Computed values

NaLi7O4 in Cm, +1% biaxial strain in the (010) plane by PBEsol -> average volume per atom 9.0 Å³ per atom
GeO2 in C2/c by PBE -> average volume per atom 16.6 Å³ per atom; vs measured: GeO2 (P42/mnm): volume 9.21 Å³/atom (diffraction)
boron thiophosphate in I222, +1.2% biaxial strain in the (001) plane by rev-vdW-DF2 -> average volume per atom 21.6 Å³ per atom; vs measured: unstrained BPS4 (I222): volume 22.15 Å³/atom (diffraction)
Sr₂ZrTiO₆ in P4/mmm by PBEsol -> average volume per atom 13.0 Å³ per atom
Al2PAs in R3m, at 8 GPa by GFN1-xTB (tight binding) -> average volume per atom 19.6 Å³ per atom
WMoSTe₃ in P3m1 by rVV10 -> average volume per atom 24.5 Å³ per atom
TaNb₂VC₃ in R3m by MACE-MPA-0 (machine-learned potential) -> average volume per atom 11.9 Å³ per atom
Si₂CGe in R3m, -3% uniaxial strain along [0001] by LDA -> average volume per atom 14.4 Å³ per atom
WVSi₂ in Pmm2, +1.2% biaxial strain in the (010) plane by PET-OMAD-S (machine-learned potential) -> average volume per atom 13.9 Å³ per atom
BaCuF₄ in Cmc2₁, +1% uniaxial strain along [100] by PET-OMat-S (machine-learned potential) -> average volume per atom 15.2 Å³ per atom; vs measured: unstrained BaCuF4 (Cmc21): volume 14.46 Å³/atom (diffraction)
MnP-type cobalt monophosphide by MACE-MPA-0 (machine-learned potential) -> average volume per atom 11.3 Å³ per atom; vs measured: volume 11.66 Å³/atom (diffraction)
AgNiPBr in R3m, at 4.5 GPa by PBE -> average volume per atom 17.8 Å³ per atom
GeSb₂S₄ in R3m by LDA -> average volume per atom 21.9 Å³ per atom
Ga₂SeS in R3m, at 3 GPa by PET-OMat-S+D3(BJ) (machine-learned potential) -> average volume per atom 21.3 Å³ per atom
Co₄AlSiO₈ in F-43m by PET-OMat-S (machine-learned potential) -> average volume per atom 10.0 Å³ per atom
beta-cristobalite silica in I-42d by PBE -> average volume per atom 15.6 Å³ per atom; vs measured: SiO2 (P3121): volume 12.58 Å³/atom (diffraction)
HfMo₂CN₂ in P3m1 by PBEsol -> average volume per atom 10.5 Å³ per atom
Cu3Au-type Ni₃Pt by r2SCAN -> average volume per atom 11.9 Å³ per atom
TaTe2 in P63/mmc by PBE+D3(BJ) -> average volume per atom 25.3 Å³ per atom; vs measured: TaTe2 (C2/m): volume 26.32 Å³/atom (diffraction)
TiSn₂S₃Se₃ in P3m1 by PBE+D3(BJ) -> average volume per atom 22.6 Å³ per atom
monoclinic ZrO2 in P21/c, -1.5% biaxial strain in the (001) plane by MACE-MPA-0 (machine-learned potential) -> average volume per atom 12.1 Å³ per atom; vs measured: unstrained ZrO2 (P21/c): volume 11.88 Å³/atom (diffraction)
alumina in Pbcn by r2SCAN -> average volume per atom 8.3 Å³ per atom; vs measured: Al2O3 (R-3c): volume 8.50 Å³/atom (diffraction)
PbBaZr₂O₆ in P4/mmm by MACE-MPA-0 (machine-learned potential) -> average volume per atom 15.2 Å³ per atom
BiSbS₃ in R3m by r2SCAN+rVV10 -> average volume per atom 25.2 Å³ per atom
Cu₆ZnBi in Pmm2 by r2SCAN -> average volume per atom 13.9 Å³ per atom
GeSi₅N₈ in I-4, -1.5% uniaxial strain along [110] by SevenNet-l3i5 (machine-learned potential) -> average volume per atom 10.0 Å³ per atom
CsCuVN₂ in P-4m2 by SevenNet-0 (machine-learned potential) -> average volume per atom 17.0 Å³ per atom
LiAg₇ in Fm-3m by PBE+rVV10L -> average volume per atom 17.1 Å³ per atom
ScGaN₂ in R-3m, -0.5% biaxial strain in the (0001) plane by PET-MAD-S 1.6 (machine-learned potential) -> average volume per atom 10.3 Å³ per atom
NbWIr6 in P-6m2, -1% uniaxial strain along [0001] by CHGNet 0.3.0 (machine-learned potential) -> average volume per atom 15.0 Å³ per atom
HfTa2CN2 in P3m1 by optB88-vdW -> average volume per atom 11.1 Å³ per atom
BaPbTi₂O₆ in P4/mmm by PBEsol -> average volume per atom 12.3 Å³ per atom